At the LDA (VWN) level, hcp magnesium (space group P63/mmc) (at 3 GPa) (remark: doubtful) shows a mean density of states in a window of roughly ±0.2 eV centred on EF of 0.360 states/eV per atom.
According to rev-vdW-DF2, trigonal Al4In2N5Sb (space group P3m1) has an average volume per atom of 14.5 Å3/atom.
At the MEAM (force field) level, MnFeNi (space group P3m1) shows a Voigt–Reuss–Hill shear modulus of 55.25 GPa, an aggregate Young's modulus Y (VRH) of 149.1 GPa, an elastic constant C11 of 261.6 GPa, an elastic constant C12 of 126.5 GPa, an elastic constant C13 of 109.5 GPa and an elastic constant C33 of 264.1 GPa. Experimentally, MnFeNi (alloy, Fm-3m) has a shear modulus of 76.1 GPa (293 K).
At the PBE+D3 level, CdCl2 (space group R-3m) (+1% biaxial strain in the (0001) plane) shows an average volume per atom of 25.6 Å3/atom. Measurements on unstrained CdCl2 (R-3m) find a volume of 24.94 Å³/atom (diffraction).
According to LDA, orthorhombic MoIrO5 (space group Amm2) has a mean density of states in a window of roughly ±0.2 eV centred on EF of 0.260 states/eV per atom.
At the PET-OMAD-S (machine-learned potential) level, trigonal WCs4TeO6 (space group P3) (+4.5% shear strain between [1-100] and [11-20]) shows a total energy per atom referenced to zero strain of 0.574 meV atom⁻¹ and a shear stress component of 0.202 GPa.
At the PBEsol level, tetragonal lanthanum aluminate (LaAlO3) (space group I4/mcm) shows a computed band gap Eg of 3.46 eV. When LaAlO3 (perovskite, R-3c) is measured, the band gap is 5.6 eV.
According to PET-OMat-S (machine-learned potential), a sheet of InS (-1.5% biaxial strain in its plane) has a total energy per atom referenced to zero strain of 3.558 meV atom⁻¹ and an average in-plane stress σ2D (+ tensile, − compressive) of -1.169 N/m.